According to LDA, ordered AlAs0.5P0.5 (P-4m2, No. 115) ([001] axis strained uniaxially by +1.5%) has a static dielectric constant of 11.0.
According to GFN1-xTB (tight binding), ordered Ge0.125Si0.875C (R3m, No. 160) has a calculated smallest direct gap of 2.901 eV.
At the PBE level, a nanosheet of SSnTe (in the MoSTe lattice) shows a density of states within about 0.2 eV of the Fermi level of 0.930 states/eV per atom.
According to rev-vdW-DF2, Se3Y2 (Pnma, No. 62) (under biaxial strain of -1% in the (001) plane) has a longest distance from Y to its first shell of neighbours of 2.958 Å and a strain normal to the (001) plane of 1.071 %.
At the PBEsol level, TaC (F-43m) (+6.75% shear strain between [001] and [110]) (remark: without LO-TO splitting) shows a highest zone-center phonon of 642 cm-1.
According to HSE06@PBE, In8Se5S3 (P3m1) has a calculated smallest direct gap of 1.054 eV.
At the LDA level, ThCr2Si2-type BaRh2As2 (I4/mmm) shows a density of states within about 0.2 eV of the Fermi level of 0.611 states/eV per atom.
According to PBE, Ca2O6SnTi (Pmm2, No. 25) has a hole mass (harmonic mean over directions) of 1.634 m_e.
At the PBEsol level, Pd2Pt3 (R-3m) (remark: doubtful: it includes the strain energy of another functional's geometry) shows a formation energy of -0.01 eV/atom.
At the rVV10 level, C2GePb (P-6m2, No. 187) shows a volume of 19.0 Å³/atom.
At the PBE+D3(BJ) level, As8Te9 (R-3m, No. 166) (under biaxial strain of -1% in the (0001) plane) shows a density of states within about 0.4 eV of the Fermi level of 0.186 states/eV per atom, an energy relative to the unstrained cell of 1.569 meV/atom and a mean in-plane stress, positive in tension of -0.963 GPa.
At the PBE level, MnO2 (P42nm, No. 102) ([110] axis strained uniaxially by +0.5%) shows a magnetic moment of 0.00 μB/atom.
According to RPBE, ordered Sn0.25Ge0.375Si0.375 (P3m1, No. 156) has a volume of 26.0 Å³/atom.
At the PET-OMat-S (machine-learned potential) level, CoPdNi2 (R3m) shows a formation energy of 0.07 eV/atom.
According to MACE-MPA-0 (machine-learned potential), B1 CTi ([001] axis strained uniaxially by +2%) has a volume of 10.3 Å³/atom. Experiment gives unstrained CTi (Fm-3m) a volume of 10.13 Å³/atom (diffraction).
At the PET-OMAD-S+D3(BJ) (machine-learned potential) level, ordered GaP0.6As0.4 (Imm2, No. 44) shows a bulk modulus of 78 GPa.
According to AM05, perovskite F3MnRb (under biaxial strain of +2% in the (001) plane) has a volume of 15.6 Å³/atom.
At the MACE-MPA-0 (machine-learned potential) level, ordered Sn0.5Si0.5O2 (P-6m2, No. 187) (remark: without LO-TO splitting) shows a highest zone-center phonon of 1125 cm-1.
According to PBEsol, ordered NbAs0.25P0.75 (Cm, No. 8) has a volume of 15.9 Å³/atom.
According to MACE-MPA-0 (machine-learned potential), SnSi5 (Imm2) (remark: without LO-TO splitting) has a highest zone-center phonon of 424 cm-1.
According to PBE, Ga2In2SeTe3 (Fmm2, No. 42) has a volume of 30.1 Å³/atom.
According to PBE0, Sn2ZrHfO6 (R3m) has a calculated smallest direct gap of 4.376 eV.
According to PBE+D3(BJ), trigonal Se (P3221, No. 154) ([1-100] axis strained uniaxially by -3%) has a calculated band gap of 0.36 eV. When unstrained Se (P3121) is measured, the band gap is 1.8 eV (0 K).
At the rev-vdW-DF2 level, Ge3O8Zn5 (Cm, No. 8) (P = 1 GPa) shows a volume of 11.6 Å³/atom.
According to PBE0, O8SiZr3 (P-43m, No. 215) has a calculated smallest direct gap of 6.507 eV.
According to r2SCAN+rVV10, C2CdGeZr4 (P-6m2, No. 187) (in the Zr4ZnGeC2 lattice) has a density of states within about 0.2 eV of the Fermi level of 0.430 states/eV per atom.
According to PBEsol, LuTaO4 (Imm2) (remark: doubtful) has a hole mass (harmonic mean over directions) of 1.250 m_e.
At the r2SCAN level, Pt3PdGe2Si2 (Pm) (+0.8% uniaxial strain along [100]) shows a longest distance from Pd to its first shell of neighbours of 2.951 Å and a mean transverse strain of -0.260 %.
According to EAM (force field), Al6TiW (P4/mmm, No. 123) (under biaxial strain of -0.8% in the (001) plane) (remark: doubtful: it relaxed to a cell whose proportions differ from the given one's by over 8%) has an energy relative to the unstrained cell of 0.617 meV/atom and a mean in-plane stress, positive in tension of -0.754 GPa.
According to PBEsol, Pb6S3Se2Te (P2/m, No. 10) ([100] axis strained uniaxially by -2%) has a longest distance from S to its first shell of neighbours of 3.050 Å and a mean transverse strain of 0.666 %.
According to revPBE, CNNbTa (P3m1, No. 156) (under biaxial strain of -3.6% in the (10-10) plane) has a volume of 13.6 Å³/atom.
At the PBE level, HfSi4Ti2Zr (Pmm2, No. 25) shows a density of states within about 0.2 eV of the Fermi level of 0.450 states/eV per atom.